With BLYP, we obtain for bcc elemental iron (Im-3m, no. 229) an isotropic shear modulus of 64.3 GPa, a Young's modulus (isotropic average) of 171 GPa, a Poisson's ratio (polycrystalline average) of 0.331, a single-crystal elastic constant C11 of 240 GPa, a single-crystal elastic constant C12 of 133 GPa and a single-crystal elastic constant C13 of 133 GPa. Measurements on it find a shear modulus of 82 GPa (α, 293 K), a Young's modulus of 210 GPa (99% Fe), a Poisson's ratio of 0.293 (bcc), a C11 of 226 GPa (α, 298 K) and a C12 of 140 GPa (α, 298 K).

With AM05, we obtain for ThMn12-type titanium dodecaberyllide an isotropic shear modulus of 140 GPa, a Young's modulus (isotropic average) of 307 GPa, a Poisson's ratio (polycrystalline average) of 0.0993, a single-crystal elastic constant C11 of 361 GPa, a single-crystal elastic constant C12 of -2.8 GPa and a single-crystal elastic constant C13 of 30.6 GPa. Experiment gives TiBe12 (I4/mmm) a shear modulus of 128 GPa (D2b), a Young's modulus of 282 GPa (D2b) and a Poisson's ratio of 0.099 (D2b).

With optB88-vdW, we obtain for Fe2P (P-62m) an isotropic shear modulus of 86.0 GPa, a Young's modulus (isotropic average) of 227 GPa, a Poisson's ratio (polycrystalline average) of 0.321, a single-crystal elastic constant C11 of 321 GPa, a single-crystal elastic constant C12 of 139 GPa and a single-crystal elastic constant C13 of 173 GPa.

Calculations on zinc-blende ZnSe (F-43m) with BEEF-vdW yield an isotropic shear modulus of 26.2 GPa, a Young's modulus (isotropic average) of 67.5 GPa, a Poisson's ratio (polycrystalline average) of 0.287, a single-crystal elastic constant C11 of 74.7 GPa, a single-crystal elastic constant C12 of 41.8 GPa and a single-crystal elastic constant C13 of 41.8 GPa. Measurements on it find a shear modulus of 29.1 GPa, a Young's modulus of 69 GPa, a Poisson's ratio of 0.28 (zinc blende), a C11 of 80.96 GPa (single crystal) and a C12 of 50.6 GPa (295 K, ultrasonic pulse echo).

With revTPSS, we obtain for geikielite (MgTiO3) (R-3) an isotropic shear modulus of 90.0 GPa, a Young's modulus (isotropic average) of 230 GPa, a Poisson's ratio (polycrystalline average) of 0.277, a single-crystal elastic constant C11 of 328 GPa, a single-crystal elastic constant C12 of 140 GPa and a single-crystal elastic constant C13 of 89.9 GPa.

With BLYP, we obtain for scheelite-type zirconium orthogermanate an isotropic shear modulus of 81.1 GPa, a Young's modulus (isotropic average) of 213 GPa, a Poisson's ratio (polycrystalline average) of 0.310, a single-crystal elastic constant C11 of 362 GPa, a single-crystal elastic constant C12 of 151 GPa and a single-crystal elastic constant C13 of 114 GPa.

With r2SCAN, we obtain for B2 TmZn an isotropic shear modulus of 41.6 GPa, a Young's modulus (isotropic average) of 105 GPa, a Poisson's ratio (polycrystalline average) of 0.259, a single-crystal elastic constant C11 of 108 GPa, a single-crystal elastic constant C12 of 55.1 GPa and a single-crystal elastic constant C13 of 55.1 GPa. Experiment gives TmZn (Pm-3m) a shear modulus of 38.1 GPa (single crystal, 300 K, Hill average of measured single-crystal elastic constants), a Young's modulus of 97 GPa (single crystal, 300 K, Hill average of measured single-crystal elastic constants), a Poisson's ratio of 0.27 (single crystal, 300 K, Hill average of measured single-crystal elastic constants), a C11 of 103.03 GPa (300 K) and a C12 of 55.2 GPa (at 300 K).

Calculations on half-Heusler hafnium nickel stannide (F-43m, no. 216) with HSE06 yield an isotropic shear modulus of 87.4 GPa, a Young's modulus (isotropic average) of 217 GPa, a Poisson's ratio (polycrystalline average) of 0.239, a single-crystal elastic constant C11 of 264 GPa, a single-crystal elastic constant C12 of 75.5 GPa and a single-crystal elastic constant C13 of 75.5 GPa. As measured, it has a shear modulus of 65.9 GPa (half-Heusler, isotropic polycrystal, printed as c44, RUS), a Young's modulus of 161.1 GPa (half-Heusler, polycrystal, RUS) and a Poisson's ratio of 0.223 (half-Heusler, polycrystal, RUS).

With RPBE, we obtain for α-Al2O3 (R-3c) an isotropic shear modulus of 139 GPa, a Young's modulus (isotropic average) of 343 GPa, a Poisson's ratio (polycrystalline average) of 0.238, a single-crystal elastic constant C11 of 429 GPa, a single-crystal elastic constant C12 of 142 GPa and a single-crystal elastic constant C13 of 97.7 GPa. As measured, it has a shear modulus of 162 GPa (corundum), a Young's modulus of 386 GPa (sapphire), a Poisson's ratio of 0.22 (α), a C11 of 497 GPa (sapphire, single crystal), a C12 of 162.7 GPa (sapphire, single crystal) and a C13 of 116 GPa (trigonal (rhombohedral), single crystal).

Calculations on hcp rhenium (P6<sub>3</sub>/mmc, no. 194) with optB86b-vdW yield an isotropic shear modulus of 180 GPa, a Young's modulus (isotropic average) of 466 GPa, a Poisson's ratio (polycrystalline average) of 0.295, a single-crystal elastic constant C11 of 632 GPa, a single-crystal elastic constant C12 of 278 GPa and a single-crystal elastic constant C13 of 226 GPa. As measured, it has a shear modulus of 181 GPa (hcp), a Young's modulus of 462 GPa (298 K), a Poisson's ratio of 0.29 (hcp, 298 K), a C11 of 618.2 GPa (hexagonal, single crystal, 298 K), a C12 of 277 GPa (hexagonal, single crystal, 293 K, ultrasonic) and a C13 of 195.9 GPa (hexagonal, single crystal, 293 K, ultrasonic).

With r2SCAN+D3, we obtain for 2H-SnS2 (P-3m1) an isotropic shear modulus of 22.7 GPa, a Young's modulus (isotropic average) of 56.3 GPa, a Poisson's ratio (polycrystalline average) of 0.237, a single-crystal elastic constant C11 of 136 GPa, a single-crystal elastic constant C12 of 35.4 GPa and a single-crystal elastic constant C13 of 10.9 GPa.

Calculations on B2 TiNi (Pm-3m) with r2SCAN+D3 yield an isotropic shear modulus of 35.1 GPa, a Young's modulus (isotropic average) of 99.0 GPa, a Poisson's ratio (polycrystalline average) of 0.409, a single-crystal elastic constant C11 of 209 GPa, a single-crystal elastic constant C12 of 167 GPa and a single-crystal elastic constant C13 of 167 GPa. As measured, TiNi (Pm-3m) has a Young's modulus of 83 GPa (austenite, approximate), a Poisson's ratio of 0.33 (austenite, typical value for wire), a C11 of 180 GPa (B2) and a C12 of 150 GPa (B2). As measured, TiNi (phase not stated) has a shear modulus of 27 GPa (parent (austenite) phase).

With r2SCAN+D4, we obtain for 3C-carborundum an isotropic shear modulus of 205 GPa, a Young's modulus (isotropic average) of 473 GPa, a Poisson's ratio (polycrystalline average) of 0.157, a single-crystal elastic constant C11 of 416 GPa, a single-crystal elastic constant C12 of 137 GPa and a single-crystal elastic constant C13 of 137 GPa. In experiments on it, the shear modulus is 192 GPa (zinc blende (3C, beta), quoted earlier experiment), the Young's modulus is 410 GPa (beta, ceramic, sintered), the Poisson's ratio is 0.17 (3C, 298 K, isotropic aggregate average from single-crystal elastic constants), the C11 is 390 GPa (cubic) and the C12 is 142 GPa (cubic).

Calculations on NaAl11O17 (P63/mmc) with rVV10 yield an isotropic shear modulus of 65.8 GPa, a Young's modulus (isotropic average) of 172 GPa, a Poisson's ratio (polycrystalline average) of 0.309, a single-crystal elastic constant C11 of 311 GPa, a single-crystal elastic constant C12 of 125 GPa and a single-crystal elastic constant C13 of 62.7 GPa. In the lab, NaAl11O17 (P63/mmc) shows a Young's modulus of 210 GPa (β-Al2O3), a Poisson's ratio of 0.25 (beta alumina, ceramic, nominal composition), a C11 of 338 GPa (beta alumina, single crystal, inelastic neutron scattering) and a C12 of 136 GPa (beta alumina, single crystal, optical interferometry).

With HSE06+D3, we obtain for cubic scandium sesquioxide (Ia-3, no. 206) an isotropic shear modulus of 91.0 GPa, a Young's modulus (isotropic average) of 236 GPa, a Poisson's ratio (polycrystalline average) of 0.296, a single-crystal elastic constant C11 of 301 GPa, a single-crystal elastic constant C12 of 138 GPa and a single-crystal elastic constant C13 of 138 GPa. Experiment gives it a shear modulus of 90 GPa (cubic, 293 K), a Young's modulus of 221 GPa and a Poisson's ratio of 0.288 (polycrystal, 99.8% dense, ultrasonic pulse-echo).

With PBEsol, we obtain for monazite lanthanum(III) phosphate an isotropic shear modulus of 52.4 GPa, a Young's modulus (isotropic average) of 136 GPa, a Poisson's ratio (polycrystalline average) of 0.301, a single-crystal elastic constant C11 of 250 GPa, a single-crystal elastic constant C12 of 73.3 GPa and a single-crystal elastic constant C13 of 70.4 GPa. In experiments on LaPO4 (P21/c), the shear modulus is 58 GPa (polycrystal), the Young's modulus is 151 GPa (polycrystal) and the Poisson's ratio is 0.28 (monazite).

With SCAN, we obtain for Ca5(PO4)3F (P63/m) an isotropic shear modulus of 49.6 GPa, a Young's modulus (isotropic average) of 127 GPa, a Poisson's ratio (polycrystalline average) of 0.283, a single-crystal elastic constant C11 of 162 GPa, a single-crystal elastic constant C12 of 52.8 GPa and a single-crystal elastic constant C13 of 65.1 GPa. Experimentally, it has a shear modulus of 46.4 GPa (fluorapatite, mineral, ultrasonic), a Young's modulus of 120 GPa (fluorapatite, mineral, ultrasonic), a Poisson's ratio of 0.28 (apatite, powder, natural mineral, isotropic compact, extrapolated from high pressure to full density, ultrasonic wave propagation), a C11 of 143.4 GPa (fluorapatite, single crystal, 298 K, natural crystal, ultrasonic pulse superposition), a C12 of 45 GPa (apatite) and a C13 of 56 GPa (fluorapatite, 298 K).

With revTPSS, we obtain for tetragonal hafnium germanate (I4<sub>1</sub>/a, no. 88) an isotropic shear modulus of 94.8 GPa, a Young's modulus (isotropic average) of 251 GPa, a Poisson's ratio (polycrystalline average) of 0.322, a single-crystal elastic constant C11 of 428 GPa, a single-crystal elastic constant C12 of 181 GPa and a single-crystal elastic constant C13 of 142 GPa.

With AM05, we obtain for B3 aluminium arsenide an isotropic shear modulus of 40.4 GPa, a Young's modulus (isotropic average) of 102 GPa, a Poisson's ratio (polycrystalline average) of 0.260, a single-crystal elastic constant C11 of 107 GPa, a single-crystal elastic constant C12 of 52.3 GPa and a single-crystal elastic constant C13 of 52.3 GPa. Experimentally, AlAs (F-43m) has a shear modulus of 42.4 GPa, a Young's modulus of 116 GPa, a Poisson's ratio of 0.27, a C11 of 119.3 GPa (zinc blende, 300 K) and a C12 of 57.2 GPa (zinc blende, 300 K).

Calculations on tetragonal dimolybdenum nitride (I4<sub>1</sub>/amd, no. 141) with PBE0 yield an isotropic shear modulus of 114 GPa, a Young's modulus (isotropic average) of 308 GPa, a Poisson's ratio (polycrystalline average) of 0.350, a single-crystal elastic constant C11 of 616 GPa, a single-crystal elastic constant C12 of 170 GPa and a single-crystal elastic constant C13 of 276 GPa. Measurements on Mo2N (fcc, Fm-3m) find a Young's modulus of 401 GPa (film, nanoindentation).

Calculations on jadarite NaLiHSiB<sub>3</sub>O<sub>8</sub> with LDA yield an isotropic shear modulus of 38.7 GPa, a Young's modulus (isotropic average) of 96.0 GPa, a Poisson's ratio (polycrystalline average) of 0.242, a single-crystal elastic constant C11 of 122 GPa, a single-crystal elastic constant C12 of 33.0 GPa and a single-crystal elastic constant C13 of 15.9 GPa.

With revPBE+D3, we obtain for cubic scandium(III) fluoride an isotropic shear modulus of 40.2 GPa, a Young's modulus (isotropic average) of 105 GPa, a Poisson's ratio (polycrystalline average) of 0.300, a single-crystal elastic constant C11 of 230 GPa, a single-crystal elastic constant C12 of 16.2 GPa and a single-crystal elastic constant C13 of 16.2 GPa.

With r2SCAN+D4, we obtain for C15 HfV<sub>2</sub> (Fd-3m, no. 227) an isotropic shear modulus of 34.4 GPa, a Young's modulus (isotropic average) of 94.1 GPa and a Poisson's ratio (polycrystalline average) of 0.368. Experimentally, HfV2 (Fd-3m) has a Poisson's ratio of 0.37 (300 K, ultrasonic).

Calculations on NaCl-type hafnium(IV) carbide with HSE06 yield an isotropic shear modulus of 202 GPa, a Young's modulus (isotropic average) of 477 GPa, a Poisson's ratio (polycrystalline average) of 0.179, a single-crystal elastic constant C11 of 533 GPa, a single-crystal elastic constant C12 of 106 GPa and a single-crystal elastic constant C13 of 106 GPa. Experimentally, HfC (Fm-3m) has a shear modulus of 193 GPa (300 K), a Young's modulus of 460 GPa, a Poisson's ratio of 0.18 (298 K), a C11 of 500 GPa and a C12 of 114 GPa (B1 NaCl, 298 K).

Calculations on orthorhombic lanthanum gallium oxide (Pnma, no. 62) with r2SCAN+rVV10 yield an isotropic shear modulus of 89.2 GPa, a Young's modulus (isotropic average) of 231 GPa, a Poisson's ratio (polycrystalline average) of 0.293, a single-crystal elastic constant C11 of 306 GPa, a single-crystal elastic constant C12 of 108 GPa and a single-crystal elastic constant C13 of 118 GPa.

Calculations on cubic Laves phase NbCr<sub>2</sub> with rev-vdW-DF2 yield an isotropic shear modulus of 58.8 GPa, a Young's modulus (isotropic average) of 163 GPa, a Poisson's ratio (polycrystalline average) of 0.385, a single-crystal elastic constant C11 of 304 GPa, a single-crystal elastic constant C12 of 202 GPa and a single-crystal elastic constant C13 of 202 GPa. In experiments on it, the shear modulus is 79.6 GPa (experiment quoted from Chu et al. 1995), the Young's modulus is 214.8 GPa (experiment quoted from Thoma et al. 1997) and the Poisson's ratio is 0.32 (experiment quoted from Thoma et al. 1997).

With PBE0, we obtain for tetragonal thallium indium selenide an isotropic shear modulus of 12.8 GPa, a Young's modulus (isotropic average) of 32.9 GPa, a Poisson's ratio (polycrystalline average) of 0.284, a single-crystal elastic constant C11 of 39.4 GPa, a single-crystal elastic constant C12 of 15.0 GPa and a single-crystal elastic constant C13 of 12.4 GPa. Measurements on it find a C11 of 42.11 GPa (single crystal, ultrasonic pulse-echo overlap), a C12 of 12.59 GPa (single crystal, ultrasonic pulse-echo overlap) and a C13 of 8.93 GPa (single crystal, ultrasonic pulse-echo overlap).

With PBE0, we obtain for KTP-type RTP an isotropic shear modulus of 54.5 GPa, a Young's modulus (isotropic average) of 136 GPa, a Poisson's ratio (polycrystalline average) of 0.244, a single-crystal elastic constant C11 of 164 GPa, a single-crystal elastic constant C12 of 45.7 GPa and a single-crystal elastic constant C13 of 48.9 GPa.

Calculations on hexagonal Bi<sub>2</sub>Ge<sub>3</sub>O<sub>9</sub> (P6<sub>3</sub>/m, no. 176) with r2SCAN+D4 yield an isotropic shear modulus of 36.2 GPa, a Young's modulus (isotropic average) of 89.0 GPa, a Poisson's ratio (polycrystalline average) of 0.231, a single-crystal elastic constant C11 of 116 GPa, a single-crystal elastic constant C12 of 20.1 GPa and a single-crystal elastic constant C13 of 35.1 GPa.

With revPBE+D3, we obtain for CoS2 (Pa-3) an isotropic shear modulus of 91.3 GPa, a Young's modulus (isotropic average) of 221 GPa, a Poisson's ratio (polycrystalline average) of 0.213, a single-crystal elastic constant C11 of 264 GPa, a single-crystal elastic constant C12 of 61.2 GPa and a single-crystal elastic constant C13 of 61.2 GPa.

Calculations on cubic perovskite thallium manganese trichloride with r2SCAN+U+rVV10 yield an isotropic shear modulus of 20.4 GPa, a Young's modulus (isotropic average) of 52.7 GPa, a Poisson's ratio (polycrystalline average) of 0.288, a single-crystal elastic constant C11 of 74.3 GPa, a single-crystal elastic constant C12 of 25.0 GPa and a single-crystal elastic constant C13 of 25.0 GPa.

Calculations on monoclinic Cu<sub>6</sub>Sn<sub>5</sub> with r2SCAN yield an isotropic shear modulus of 42.4 GPa, a Young's modulus (isotropic average) of 110 GPa, a Poisson's ratio (polycrystalline average) of 0.303, a single-crystal elastic constant C11 of 160 GPa, a single-crystal elastic constant C12 of 63.8 GPa and a single-crystal elastic constant C13 of 60.0 GPa. Experimentally, it has a shear modulus of 32.68 GPa (293 K, from Young's modulus and Poisson's ratio measured in compression), a Young's modulus of 94.4 GPa (ultrasonic pulse-echo) and a Poisson's ratio of 0.31 (ultrasonic pulse-echo).